{"compound": "HfPtS4", "space_group": "P2/m", "system": "+2% [100] uniaxial strain", "method": "HSE06@PBE", "calculated band gap [eV]": 1.3}
{"compound": "ordered LuIn0.5Ga0.5O3", "space_group": "P-6m2", "method": "GGA-PBEsol", "electron effective mass [electron masses]": 0.31}
{"compound": "L10 iron palladium", "space_group": "P4/mmm", "system": "at a pressure of 10 GPa", "method": "r²SCAN", "lowest optical phonon at the zone centre (negative if imaginary) [cm⁻¹]": 185.6}
{"compound": "ScGe2SbTe5", "space_group": "P3m1", "system": "under biaxial strain of -2% in the (0001) plane", "method": "rev-vdW-DF2", "strain normal to the (0001) plane [%]": 1.611}
{"compound": "ordered Mg0.5Cd0.5GeO3", "space_group": "R3", "method": "SevenNet-l3i5+D3(BJ) (machine-learned potential)", "shear modulus (Hill average) [GPa]": 69.71, "Young's modulus (Hill average) [GPa]": 182.9, "elastic constant C11 [GPa]": 309.8, "elastic constant C12 [GPa]": 139.8, "elastic constant C13 [GPa]": 86.82, "elastic constant C33 [GPa]": 237.5}
{"compound": "cubic strontium difluoride", "space_group": "Fm-3m", "system": "under biaxial strain of +1% in the (110) plane", "method": "WC", "energy relative to the unstrained cell [meV/atom]": 1.289, "mean in-plane stress, positive in tension [GPa]": 1.305}
{"compound": "SrSnP", "space_group": "P4/nmm", "method": "SevenNet-l3i5 (machine-learned potential)", "formation energy [eV per atom]": -0.8}
{"compound": "HfPtSi", "space_group": "Pnma", "system": "under biaxial strain of +1.5% in the (001) plane", "method": "HSEsol", "calculated band gap [eV]": 0.0}
{"compound": "Zr5Al2C3", "space_group": "R-3m", "method": "SevenNet-l3i5 (machine-learned potential)", "lowest optical phonon at the zone centre (negative if imaginary) [cm⁻¹]": 53.38}
{"compound": "ordered LiSrP0.5As0.5", "space_group": "Pmm2", "method": "PET-MAD-S 1.6 (machine-learned potential)", "remark": "without LO-TO splitting", "highest zone-center phonon [cm⁻¹]": 404}
{"compound": "ordered GaP0.25As0.75", "space_group": "Pc", "method": "GGA-PBEsol", "formation energy [eV per atom]": -0.3}
{"compound": "Ni2Cu3Al3", "space_group": "C2/m", "method": "vdW-DF-cx", "volume [Å³ per atom]": 12}
{"compound": "SnSi4C2Ge3", "space_group": "Cm", "system": "+1% uniaxial strain along [001]", "method": "GGA-PBE", "density of states within about 0.2 eV of the Fermi level [states/eV per atom]": 0.123, "energy relative to the unstrained cell [meV/atom]": 1.064, "uniaxial stress, positive in tension [GPa]": 2.018}
{"compound": "ordered In0.25Ga0.375Al0.375N", "space_group": "Pm", "system": "ordered Pm structure with 53% unlike-atom pairs", "method": "r²SCAN", "density [g/cm³]": 5.452, "mean distance to the nearest neighbour [Å]": 1.930, "lattice constant a [Å]": 5.607, "lattice constant b [Å]": 3.237, "lattice constant c [Å]": 10.60, "β of the conventional cell [°]": 90.04}
{"compound": "titanium", "space_group": "I4/mmm", "method": "r²SCAN", "volume [Å³ per atom]": 17, "observed": "Ti (P63/mmc): volume 17.64 Å³/atom (diffraction)"}
{"compound": "cobalt metal", "space_group": "Fm-3m", "method": "GGA-PBEsol", "density of states within about 0.2 eV of the Fermi level [states/eV per atom]": 1.145, "mean Fermi velocity [10⁵ m/s]": 3.726, "spin polarisation near the Fermi level [%]": -73.60, "shear modulus (Hill average) [GPa]": 118.5, "Young's modulus (Hill average) [GPa]": 306.9, "elastic constant C11 [GPa]": 343.1, "observed": "Young's modulus 199.7 GPa (β (fcc), 298 K), C11 225 GPa (298 K); Co (P63/mmc): shear modulus 78.5 GPa (298 K)"}
{"compound": "Gd14Sn3As12", "space_group": "R3", "method": "PBE+U", "largest spin moment on one atom [μB]": 7.050}
{"compound": "Pb2TiSnO6", "space_group": "P4/mmm", "method": "r²SCAN", "volume [Å³ per atom]": 13}
{"compound": "Sr2OI2", "space_group": "Cmmm", "system": "on the lattice of Ba2OI2", "method": "revPBE", "calculated smallest direct gap [eV]": 2.503}
{"compound": "AlScTa2O8", "space_group": "P2", "system": "+1% [001] uniaxial strain", "method": "SevenNet-l3i5 (machine-learned potential)", "energy relative to the unstrained cell [meV/atom]": 0.835, "uniaxial stress, positive in tension [GPa]": 2.405}
{"compound": "alpha-calcium pentafluoroaluminate", "system": "+4.5% [001]/[010] shear strain", "method": "PBE+D3(BJ)", "electron effective mass [electron masses]": 0.57}
{"compound": "CoNiTi2O6", "space_group": "R3", "method": "MACE-MPA-0 (machine-learned potential)", "bulk modulus [GPa]": 179}
{"compound": "CrTiCN", "space_group": "Cm", "system": "at a pressure of 4.5 GPa", "method": "GGA-PBEsol", "density of states within about 0.4 eV of the Fermi level [states/eV per atom]": 0.408, "largest spin moment on one atom [μB]": 1.666}
{"compound": "Ca3VO4", "space_group": "Pm-3m", "method": "r²SCAN", "volume [Å³ per atom]": 13}
{"compound": "CrZnSSe", "space_group": "Cm", "method": "GGA-PBEsol", "remark": "not the ground state", "calculated band gap [eV]": 0.0}
{"compound": "PtNi3Si4", "space_group": "Pm", "system": "using the PtNi3Ge4 cell parameters", "method": "GGA-PBEsol", "density of states within about 0.2 eV of the Fermi level [states/eV per atom]": 0.315}
{"compound": "Mn6RuPdN2", "space_group": "P4/mmm", "method": "GGA-PBE", "remark": "doubtful", "lattice constant a [Å]": 3.879, "lattice constant c [Å]": 7.773, "density [g/cm³]": 8.025, "mean distance to the nearest neighbour [Å]": 2.093}
{"compound": "Ag3Cu3Sn2", "space_group": "R3m", "system": "using the Ni3Cu3Sn2 cell parameters", "method": "GGA-PBEsol", "density of states within about 0.2 eV of the Fermi level [states/eV per atom]": 0.197}
{"compound": "ordered Ga0.5Al0.5N", "space_group": "R3m", "system": "+1.5% [11-20] uniaxial strain", "method": "GW (G0W0@PBE)", "calculated smallest direct gap [eV]": 3.972}
{"compound": "SrIn2SbP", "space_group": "P6_3mc", "system": "+1.5% [0001] uniaxial strain", "method": "rev-vdW-DF2", "remark": "doubtful: the gap is so narrow that the bands may be crossed or inverted", "calculated band gap [eV]": 0.1}
{"compound": "ordered Hf0.5Zr0.5N", "space_group": "P-6m2", "system": "using the HfTiN2 cell parameters", "method": "vdW-DF-cx", "density of states within about 0.2 eV of the Fermi level [states/eV per atom]": 0.241, "mean Fermi velocity [10⁵ m/s]": 6.754}
{"compound": "Sb2STe2", "system": "nanosheet, +0.75% equibiaxial in-plane strain", "method": "r2SCAN+D3(BJ)", "remark": "doubtful", "electron affinity [eV]": 4.1}